DFT results

Crystal & Space group & System & expt. & Theory & Remark & Result \\
\hline
wurtzite SiGe & P63mc & (10-10) surface, 10.3 Å film, hydrogen-capped & - & SevenNet-0 (machine-learned potential) & - & surface energy referenced to the bulk and molecular H2 0.122 J m⁻² \\
Cs2PtH3F3 & #42 & - & - & LDA & - & calculated Eg (direct) 2.611 eV \\
Bi4SeTe5 & - & neutral Bi vacancy (next to 2 Se and 4 Te) in a sheet, 20-atom cell & - & HSE06+D3(BJ) & doubtful: the cell, or its vacuum, may be too small for this result & ionization potential (IP) 5.61 eV \\
ordered Ga1.5Al0.5O3 & #146 & neutral O vacancy (VO) (site 1 of 2), 40-atom cell & Ga1.5Al0.5O3 (alloy, monoclinic beta, C2/m): band gap 5.15 eV (film, XPS energy loss onset) & PBE & - & calculated width of the largest electronic gap close to EF 2.607 eV; calculated HOMO-LUMO gap 2.607 eV \\
Cs2CaHgF6 & #225 & - & - & WC & - & V/N 18.7 Å³/atom \\
3R-WS2 & - & - & a = 3.162, c = 18.35 Å (3R) & PBE+D3(BJ) & - & cell parameter a 3.157 angstrom; lattice parameter c 18.10 angstrom \\
CsTlSnCl6 & #216 & - & - & GW (G0W0 from PBE) & - & calculated band gap 4.69 eV \\
tetradymite-type Sb2SeTe2 & - & two-dimensional crystal, 3 layers & - & HSE06 & - & electron affinity 4.34 eV \\